Calculated properties

compound, space group, system, theory, result, observed
AlCu2Ti, Fm-3m, -, r²SCAN, density of states within about 0.2 eV of the Fermi level 0.409 states/eV per atom; mean Fermi velocity 5.162 10⁵ m/s, -
rhombohedral germanium(II) telluride, -, at 3 GPa, PET-OMAD-S (machine-learned potential), bulk modulus 54 GPa, GeTe (R3m) at ambient pressure: bulk modulus = 36.7 GPa (resonant ultrasound spectroscopy at room temperature)
AlTaN2, P3m1, -, GGA-PBEsol, lowest optical phonon at the zone centre (negative if imaginary) 151.2 cm⁻¹, -
Al4CuPt, I422, -, RPBE, calculated band gap 0.00 eV, -
Hf2Si, I4/mcm, -, PET-OMAD-S (machine-learned potential), shear modulus (Hill average) 77.38 GPa; Young's modulus (Hill average) 192.5 GPa; elastic constant C11 218.4 GPa; elastic constant C12 82.21 GPa; elastic constant C13 80.74 GPa; elastic constant C33 203.2 GPa, -
shandite-type Ni3Sn2S2, R-3m, +0.75% biaxial strain in the (0001) plane, GGA-PBEsol, resistivity from phonons at 300 K (in the basal plane) 36.83 μΩ cm; resistivity from phonons at 300 K (along c) 83.27 μΩ cm; electron-phonon coupling constant λ 0.402; electrons' mean free path at 300 K 5.872 nm, "unstrained Ni3Sn2S2 (R-3m): resistivity = 40 μΩ cm (polycrystal, 98% dense, 300 K, Linseis LSR3-800)"
B1 rubidium fluoride, -, -, GGA-PBE, volume 23.7 Å³/atom, volume = 22.43 Å³/atom (diffraction)
B1 lanthanum monosulphide, -, -, r²SCAN, phonon-limited resistivity at 300 K 18.1 μΩ cm, resistivity = 25 μΩ cm (cubic)